{"formula": "Zr4PN2", "sg": "No. 63", "case": "O at the N position (O_N), 1 in 8", "xc": "GGA-PBEsol", "substitutional energy [eV]": -1.38}
{"formula": "At (astatine)", "sg": "No. 64", "case": "two-dimensional crystal, 4 layers", "xc": "r2SCAN+D3(BJ)-ATM", "E_vac − E_CBM [eV]": 5.01}
{"formula": "SrNi2Ge2", "sg": "I4/mmm", "case": "(101) surface, 11.5 Å film", "xc": "HSE06", "work function Φ [eV]": 4.35}
{"formula": "Rh2Co5", "sg": "No. 166", "xc": "GGA-PBEsol", "computed energy gap [eV]": 0.00}
{"formula": "CrRh2", "case": "film, in (010) orientation,, about 14 Å thick ({10-10} on the underlying hexagonal axes), with Ir for the outermost Rh", "xc": "LDA", "computed energy gap [eV]": 0.00}
{"formula": "Ag23AuSn8", "sg": "No. 123", "xc": "mBEEF", "remark": "doubtful", "mean density of states in a window of roughly ±0.4 eV centred on EF [states/eV per atom]": 0.277}
{"formula": "LaTiSb2", "sg": "P4/nmm", "case": "neutral La vacancy, 32-atom cell", "xc": "r²SCAN", "mean density of states in a window of roughly ±0.4 eV centred on EF [states/eV per atom]": 0.737}
{"formula": "CrAsSe", "sg": "No. 29", "case": "neutral Se vacancy defect (Vac_Se), 24-atom cell", "xc": "GGA-PBEsol", "net spin magnetisation per cell [μB]": 24, "highest spin moment of any atom [μB]": 3.042}
{"formula": "NbMoSe4", "sg": "No. 8", "xc": "r2SCAN+D3(BJ)", "computed energy gap [eV]": 0.00}
{"formula": "AuPd2InSn2(10-10) slab", "sg": "No. 164", "case": "15.9 Å film", "xc": "r²SCAN", "mean density of states in a window of roughly ±0.2 eV centred on EF [states/eV per atom]": 0.449}
{"formula": "Pb2CdSnTe4", "sg": "No. 160", "case": "neutral antisite Cd on the Te sublattice (Cd_Te) (next to 3 Cd and 3 Pb), 32-atom cell, from the pure elements", "xc": "rev-vdW-DF2", "ΔEf [eV]": 1.63}
{"formula": "ZnCN2", "sg": "C2", "xc": "GGA-PBEsol", "computed largest gap near EF [eV]": 3.477, "computed energy separation between the highest filled and lowest empty states [eV]": 3.477, "experiment": "ZnCN2 (I-42d): band gap = 4.32 eV (indirect gap)"}
{"formula": "Ta3InB2", "sg": "No. 194", "case": "Nb at the Ta position (Nb_Ta) (3-fold site), 1 in 18", "xc": "r²SCAN", "unit-cell parameter a [Å]": 3.273, "unit cell dimension c [Å]": 19.42, "average distance from the dopant site to its 3 nearest neighbors [Å]": 2.210, "change in average atomic volume [%]": 0.085}
{"formula": "Hf2Zn3In", "sg": "No. 69", "case": "neutral Hf vacancy defect (Vac_Hf) (next to 2 Hf, 4 In and 8 Zn), 36-atom cell, from the pure elements", "xc": "GGA-PBEsol", "ΔEf [eV]": 1.90}
{"formula": "Y6NiIn2", "sg": "No. 189", "case": "neutral Y interstitial (Y_i), 27-atom cell, from the pure elements", "xc": "vdW-DF3-opt1", "remark": "doubtful: it includes the strain energy of another functional's geometry", "ΔEf [eV]": 1.40}
{"formula": "Y3Te2S2(001) slab", "sg": "No. 12", "case": "7.2 Å film", "xc": "r²SCAN", "mean density of states in a window of roughly ±0.2 eV centred on EF [states/eV per atom]": 0.353}
{"formula": "NbMoCr4", "sg": "No. 216", "xc": "MS-PBEl", "mean density of states in a window of roughly ±0.4 eV centred on EF [states/eV per atom]": 1.179}
{"formula": "Cr2AgS4", "sg": "No. 141", "xc": "r²SCAN", "unit-cell parameter a [Å]": 7.172, "unit cell dimension c [Å]": 10.14}
{"formula": "Y3SbO7", "sg": "Cmcm", "case": "Si substituting for Sb, 1 in 4", "xc": "GGA-PBEsol", "net spin magnetisation per cell [μB]": 1, "highest spin moment of any atom [μB]": 0.275}
{"formula": "Ti2ZrMoTe8", "sg": "No. 10", "case": "two-dimensional crystal, 1 layer", "xc": "r2SCAN+rVV10", "remark": "not the ground state", "average nearest-neighbor distance [Å]": 2.783, "thickness d from the bottommost to the topmost atom [Å]": 3.533, "unit-cell parameter a [Å]": 6.587, "b-axis length [Å]": 7.575}
{"formula": "MgZr3", "sg": "No. 69", "xc": "WC", "mean density of states in a window of roughly ±0.4 eV centred on EF [states/eV per atom]": 1.019}
{"formula": "Pd6Cu2Ge", "sg": "No. 12", "xc": "PET-OMat-S (machine-learned potential)", "isotropic shear modulus μ (Hill approximation) [GPa]": 42.11, "Hill-averaged Young's modulus [GPa]": 115.4, "Poisson's ratio (Voigt–Reuss–Hill average)": 0.371, "vL (polycrystal) [km/s]": 4.391, "polycrystalline shear wave velocity [km/s]": 1.991, "elastic Debye temperature θD [K]": 273.7}
{"formula": "Zn3SbI3", "sg": "No. 6", "case": "Bi at the Sb position (Bi_Sb), 1 in 4", "xc": "vdW-DF-cx", "computed largest gap near EF [eV]": 1.136, "computed energy separation between the highest filled and lowest empty states [eV]": 1.136}
{"formula": "Nb2CN", "sg": "No. 187", "case": "neutral C vacancy defect (Vac_C) (site 2 of 2), 48-atom cell, from the pure elements", "xc": "r²SCAN", "ΔEf [eV]": 0.76}